{"compound": "γ-indium(III) selenide", "method": "r2SCANh", "volume [A^3/atom]": 30, "measured": "volume = 28.22 Å³/atom (diffraction)"}
{"compound": "diopside (calcium magnesium metasilicate)", "method": "r2SCAN+rVV10", "calculated E_gap [eV]": 6.0}
{"compound": "Sc2S3 (scandium(III) sulfide)", "space_group": "Fddd", "system": "scandium-site vanadium", "method": "the study of a defect (r2SCAN, along one configuration coordinate)", "full width at half maximum of the defect emission at 300 K [eV]": 0.34, "Huang-Rhys factor of the defect": 9.6}
{"compound": "CuGa3As2Te2", "space_group": "P-4m2", "system": "(114) surface, against: water", "method": "band alignment (HSE06, as a correction to r2SCAN+rVV10)", "CBM energy above the H⁺/H₂ level at pH 7 (HSE06) [eV]": 0.11, "HSE06 driving force for water oxidation at pH 7 [eV]": -0.26, "limiting driving force for water splitting at pH 7 (HSE06) [eV]": -0.26}
{"compound": "CdAs2", "space_group": "I4122", "method": "G0W0 from r2SCAN (with r2SCAN's spin-orbit coupling added)", "minimum vertical band gap from one-shot GW with spin-orbit coupling [eV]": 1.54, "calculated G₀W₀+SOC gap difference Eg(direct) − Eg(fundamental) [eV]": 0.60}
{"compound": "PtGeS", "space_group": "Pca2_1", "method": "HSE06", "calculated E_gap [eV]": 1.4}
{"compound": "SrHg2O2Cl2", "space_group": "P21/c", "method": "r²SCAN", "magnetization M [μB per atom]": 0.0}
{"compound": "Ca2Pd6Sb (01-12)", "space_group": "R-3m", "method": "r²SCAN", "E_surf [J/m2]": 1.1}
{"compound": "AgZnGaSe3 (010)", "space_group": "Cm", "method": "the study of adsorption in HSE06 (starting from r2SCAN's structures)", "HSE06 adsorption energy of CO [eV]": -0.22}
{"compound": "ZrNb5C5", "space_group": "C2/m", "system": "dilute solid solution of nitrogen", "method": "r²SCAN", "C-site substitutional solution enthalpy of N [eV]": -2.75, "E_sol(N_C) at the solubility limit [eV]": 0.35, "change in supercell volume on replacing one carbon atom with nitrogen [Å³]": -1.3}
{"compound": "CaAg9Al2", "space_group": "I4_1/amd", "method": "r²SCAN", "density [g/cc]": 7.89, "formation energy ΔEcp relative to the most competing phases [meV/atom]": 36, "atomization energy per atom [eV per atom]": 3.03, "electronic density of states at the Fermi level N(EF) [per eV per atom]": 0.33}
{"compound": "Sr-hardystonite (strontium zinc silicate)", "method": "HSE06", "calculated E_gap [eV]": 5.8}